TiAu4 (I4/m): theory against experiment

Lattice constant a: calculated: PBE 6.578 Å; r2SCAN 6.533 Å; LDA 6.417 Å; PBEsol 6.465 Å | lab: 6.459 Å (NiMo4 type); 6.485 Å (NiMo4 type); 6.46 Å (X-ray diffraction)
Lattice constant c: calculated: PBEsol 3.959 Å; r2SCAN 3.972 Å; PBE 4.004 Å; LDA 3.928 Å | lab: 3.975 Å (D1a); 4.002 Å (NiMo4 type); 4.043 Å (NiMo4 type)